AcCuPb (P63/mmc) / DFT (r2SCAN) / computed band gap 0.00 eV
Li2CeP2 (P-3m1) / DFT (r2SCAN) / computed band gap 0.92 eV
La$_2$GaI$_2$ (#164) / r²SCAN+rVV10 / density 5.39 g/cm³ / cohesive energy 4.10 eV/atom / states at Fermi level 0.462 per eV per atom
Hg$_4$TaCl$_6$ (#12) / r²SCAN+rVV10 / least plasma energy over polarisations 0.53 eV / share of sunlight that a flat surface absorbs 48 % / plasmonic quality −ε1/ε2 at 633 nm 0.65 / reflectance at 633 nm 55 % / transmittance of daylight through a film 10 nm thick 84 % / contrast of the reflectance between polarisations at 633 nm 56 points
PaRuGa$_2$ (#63) / DFT-PBE / density 10.58 g/cm³ / energy above competing phases -3 meV/atom / cohesive energy 5.26 eV/atom / states at Fermi level 0.79 per eV per atom
KCu3S2 (P-3m1) / hybrid DFT (HSE06) / computed band gap 2.61 eV; vs experiment: KCu3S2 (C2/m): band gap 1.46 eV (powder, UV-vis absorption)
NaSH (#44) / r²SCAN+rVV10 / net magnetic moment 0.00 μB/atom
(HF)$_2$(NOF$_3$) (#6) / hybrid DFT (HSE06) / computed least direct gap 7.40 eV
BaAgCu$_3$Se$_3$ (#63) / hybrid DFT (HSE06) / computed band gap 1.34 eV
rocksalt ScAs / hybrid DFT (HSE06) / net magnetic moment 0.00 μB/atom
Ti3Rh5 (Pbam) / DFT (r2SCAN) / formation energy -0.84 eV/atom
InGa2Se3 (Cm) / r²SCAN+rVV10 / hole mass in the heaviest direction 1.68 mₑ / holes' distance to the next band at their edge 1.26 eV / electrons' least distance to the next band, among the states near their edge 0.74 eV / holes' least distance to the next band, among the states near their edge 1.16 eV / mean mass of the heavier carrier 0.36 mₑ
Pr2O2Se (Amm2) / DFT (r2SCAN) / electronic permittivity 5.10 / lowest optical vibration at Γ 64 cm⁻¹ / highest vibration at Γ, with the longitudinal shift 533 cm⁻¹ / mean frequency of the polar vibrations 101 cm⁻¹
TiO$_2$ (#227) / DFT (r2SCAN) / density 3.63 g/cm³ / energy above competing phases 198 meV/atom / cohesive energy 6.58 eV/atom; vs experiment: TiO2 (phase not stated): cohesive energy 6.59 eV per atom (atomization enthalpy at 298 K, from measured heats, thermochemical cycle); TiO2 (rutile, P42/mnm): density 4.24 g/cm³ (specific gravity)
KNaAs2H4 (C2/c) / DD-r²SCANH with spin-orbit coupling / computed band gap 4.05 eV
PdSeO$_3$ (#11) / hybrid DFT (HSE06) / computed least direct gap 3.22 eV